Computed values

| formula | space group | case | functional | remark | result | lab value |
|---|---|---|---|---|---|---|
| HfNi6Ge6 | P6/mmm | - | HSE06 | - | ΔH_f -0.37 eV atom⁻¹ | - |
| MnCo₃Fe₂Ni₂ | P4̄m2 | - | PBEsol+DMFT | not the ground state | largest paramagnetic-state d-shell local moment at long times 2.428 Bohr magnetons; largest equal-time local magnetic moment of any d shell 2.968 Bohr magnetons | - |
| Ca₂Pt₂Hg | Immm | same cell size and shape as Ca₂Pt₂Zn | PET-OMat-S (machine-learned potential) | - | VRH shear modulus G 26.03 GPa; VRH-averaged elastic modulus E 72.20 GPa; VRH Poisson's ratio 0.387; speed of sound (longitudinal, polycrystalline) 3.685 km/s; aggregate shear-wave velocity V_S 1.583 km/s; θ_D from the mean sound velocity 191.7 K | - |
| SrCu₃Si₄O₁₂ | Im3̄ | - | r²SCAN | doubtful | electron band mass 7.45 m_e | - |
| Ga2AlN2P | P3m1 | - | PBEsol | - | density of states within about 0.2 eV of the Fermi energy 0.098 states/eV per atom | - |
| SnZrO3 | P4mm | +1% uniaxial strain along [110], other dimensions held | rSCAN | - | theoretical minimum vertical band gap 2.390 eV | - |
| CV₂ | P3̄m1 | +2.4% uniaxial deformation along [0001] | HISS | - | mean atomic volume 10.5 Å3/atom | unstrained CV2 (Pbcn): volume = 10.99 Å³/atom (diffraction) |
| Ti₄SnSe₁₀ | P3̄m1 | - | GFN1-xTB (tight binding) | - | density of states within about 0.4 eV of the Fermi energy 1.589 states/eV per atom | - |
| Y₃MoS₆ | R3̄ | - | SOGGA | not the ground state | magnetic moment 0.20 μB/atom | - |
| In2Si2O7 | Fd-3m | +5.4% shear strain between [001] and [110] | DD-r2SCANH | - | theoretical minimum vertical band gap 5.398 eV | - |
| Fe₄As₃PSe₄ | P1̄ | P1̄ configuration, 40% heteroatomic pairs | MACE-MPA-0 (machine-learned potential) | - | energy per atom referenced to the P1-ordered phase with 50% unlike pairs -0.784 meV/atom | - |
| Fe₂Co₂Ga | R3̄m | - | LDA | - | stiffness matrix element C13 118.4 GPa; stiffness matrix element C33 427.5 GPa; stiffness matrix element C44 83.58 GPa; max. atomic spin moment m_s 2.343 Bohr magnetons; magneto-crystalline anisotropy energy per atom (positive values indicate an easy axis) 0.102 meV/atom; magnetocrystalline anisotropy energy density (positive for an easy axis) 1.518 MJ/m³ | - |
| AgAlZr₂O₆ | Pmm2 | - | r²SCAN | - | mean atomic volume 13.4 Å3/atom | - |
| HfZrSnS₃Se₃ | Cm | same cell size and shape as HfZrTiS₃Se₃ | HSE06+D3(BJ) | - | theoretical minimum vertical band gap 1.425 eV; optical transition energy (median) 4.902 eV | - |
| In2AlGaSe6 | R3m | +1.5% uniaxial strain along [11-20], other dimensions held | r2SCAN+D3(BJ) | - | mean nearest-neighbour distance 2.491 Å; shortest Ga–X distance (X in the first shell) 2.344 Å; maximum first-shell Ga–neighbour separation r_max 2.504 Å | - |
| Sc₂Hf₃N₄ | P3̄m1 | - | r²SCAN | - | lattice parameter a 3.200 Å; unit-cell parameter c 12.96 Å; calculated density 9.847 g/cc; mean nearest-neighbour distance 2.238 Å | - |
| CoPt2Ni9 | P-3m1 | +1% biaxial strain in the (0001) plane, other dimensions held | EAM (force field) | - | strain energy 3.216 meV/atom; ⟨σ_∥⟩ (tension positive) 4.461 GPa | - |
| Sc₂ZrTiCo₄ | P4/mmm | (100) plane strained biaxially by +3.6% | BEEF-vdW | - | density of states within about 0.2 eV of the Fermi energy 0.506 states/eV per atom; spin polarization near E_F 53.96 %; max. atomic spin moment m_s 0.965 Bohr magnetons | - |
| MoWO₅ | Amm2 | - | GAM | doubtful: it includes the strain energy of another functional's geometry | ΔH_f -1.55 eV atom⁻¹ | - |
| Mg₅CoS₆ | C2/m | - | optB88-vdW+SOC | - | density of states within about 0.4 eV of the Fermi energy 0.468 states/eV per atom; max. atomic spin moment m_s 2.222 Bohr magnetons; maximum absolute m_orb over all atomic sites 0.243 Bohr magnetons | - |
| U₄B₃C₅ | Pmm2 | +3.6% uniaxial deformation along [100] | PET-MAD-S 1.6 (machine-learned potential) | - | strain energy 9.879 meV/atom; uniaxial stress σ (positive in tension) 7.375 GPa | - |
| Mg₂Cd₄Se₅S | P1 | - | PET-OMat-S (machine-learned potential) | - | B_0 46 GPa | - |
| Cu₇Ag | P6̄m2 | (101̄0) plane strained biaxially by -0.75% | PBEsol+D3 | - | density of states within about 0.2 eV of the Fermi energy 0.322 states/eV per atom | - |
| C₉H₈BrNO | P1̄ | under an applied pressure of 8 GPa | MACE-MPA-0+D3(BJ) (machine-learned potential) | - | lowest zone-centre optic mode frequency (negative when imaginary) 74.27 cm-1 | - |